Computed values

Q: What does PBEsol give for CoIr2Ru2 (R3m) (uniaxial [0001] strain of +3%)?
A: The net magnetic moment is 0.29 μB/atom.

Task: estimate the r²SCAN result for MoCrCN (P3m1) ((0001) in-plane biaxial strain of +2%).
Answer: net magnetic moment 0.22 μB/atom

Task: estimate the r²SCAN result for L12 Fe3Pd (Pm-3m) (spins ferromagnetic).
Answer: net magnetic moment 2.30 μB/atom

Q: What does PBEsol give for SnCuF6 (R-3) (uniaxially strained by +2% along [0001], zero transverse strain)?
A: The net magnetic moment is 0.12 μB/atom.

Q: What does r²SCAN give for Fe2MnGe (R-3m)?
A: The net magnetic moment is 0.82 μB/atom.
In the lab, Fe2MnGe (alloy, P63/mmc) shows a saturation moment per atom of 1.375 μB (saturation magnetization).

Q: What does r²SCAN give for Co4Mn4CN (P4/mmm)?
A: The net magnetic moment is 2.06 μB/atom.

Task: estimate the r²SCAN result for NiFe4 (I4/mmm).
Answer: net magnetic moment 2.32 μB/atom
When Fe0.8Ni0.2 (alloy) is measured, the saturation moment per atom is 2.22 μB.

Task: estimate the PBE result for CrTi2ZrN4 (P2/m).
Answer: net magnetic moment 0.18 μB/atom

Task: estimate the PBE+U result for Mn4CoHgO8 (F-43m).
Answer: net magnetic moment 0.93 μB/atom

Q: What does PBEsol give for ZnMnSe2 (P3m1) ((11-20) in-plane biaxial strain of -1.6%)?
A: The net magnetic moment is 1.25 μB/atom.

Q: What does r²SCAN give for antiperovskite RhFe3N ((001) in-plane biaxial strain of +1%)?
A: The net magnetic moment is 1.93 μB/atom.
Experimentally, unstrained RhFe3N (Pm-3m) has a saturation moment per atom of 1.66 μB (powder, saturation magnetisation).

Task: estimate the LAK result for FeNdO3 (Pm-3m) (under an applied pressure of 15 GPa) (remark: not the ground state).
Answer: net magnetic moment 1.39 μB/atom

Task: estimate the PBE+U result for V2AlO5 (Cmcm).
Answer: net magnetic moment 0.38 μB/atom

Task: estimate the WC result for VNiLa2O6 (P4/mmm) (remark: doubtful).
Answer: net magnetic moment 0.14 μB/atom

Q: What does LDA give for Nb2WVO8 (Cmm2)?
A: The net magnetic moment is 0.18 μB/atom.

Task: estimate the r²SCAN result for HMnO2 (I4/m).
Answer: net magnetic moment 1.00 μB/atom

Task: estimate the PBE result for Sr2Fe2O5 (Ima2) (spins ferromagnetic).
Answer: net magnetic moment 0.97 μB/atom

Task: estimate the LDA result for Fe4SeTe3 (P4mm) (-4.5% uniaxial strain along [100]).
Answer: net magnetic moment 1.12 μB/atom

Task: estimate the AM05 result for Mn4SeTe3 (P-6m2) (remark: not the ground state).
Answer: net magnetic moment 1.83 μB/atom

Q: What does PBE give for Cu5Co3Ru2 (P-6m2) (+2% biaxial strain in (10-10), no Poisson relaxation)?
A: The net magnetic moment is 0.40 μB/atom.

Task: estimate the r²SCAN result for Ni2PtCo3Fe2 (Pmmm).
Answer: net magnetic moment 1.63 μB/atom

Task: estimate the revPBE result for Cs2VPbCl6 (Fm-3m) (on the lattice of Cs2VPbBr6).
Answer: net magnetic moment 0.30 μB/atom

Q: What does PBE give for NiFe3As2 (Pmc21)?
A: The net magnetic moment is 0.68 μB/atom.

Task: estimate the PBE+U result for AlGaNiO4 (Imma).
Answer: net magnetic moment 0.00 μB/atom

Q: What does LDA give for MnAuS2 (R-3m)?
A: The net magnetic moment is 0.00 μB/atom.

Q: What does LAK give for Co3GaN (Pm-3m) (on the lattice of Cr3GaN) (remark: doubtful: the run may have ended in a false, metastable or unconverged electronic or spin state)?
A: The net magnetic moment is 0.90 μB/atom.

Q: What does PBEsol give for Mn2P2O7 (C2/m) (C2 before optimization) (remark: not the ground state)?
A: The net magnetic moment is 0.91 μB/atom.

Q: What does r²SCAN give for Ni2PtFe (P-3m1)?
A: The net magnetic moment is 1.17 μB/atom.

Q: What does PBE give for MnNd2O4 (I4/mmm) (cell parameters taken from Nd2CuO4)?
A: The net magnetic moment is 1.35 μB/atom.

Q: What does PBE+U give for Mn3Na2O7 (P-1)?
A: The net magnetic moment is 0.75 μB/atom.

Q: What does r²SCAN give for MnSb (P63/mmc) (starting from the wurtzite structure)?
A: The net magnetic moment is 2.00 μB/atom.
As measured, it has a saturation moment per atom of 1.75 μB (NiAs type, extrapolated to 0 K).

Q: What does r²SCAN give for V3Li2TeO8 (P63mc)?
A: The net magnetic moment is 0.00 μB/atom.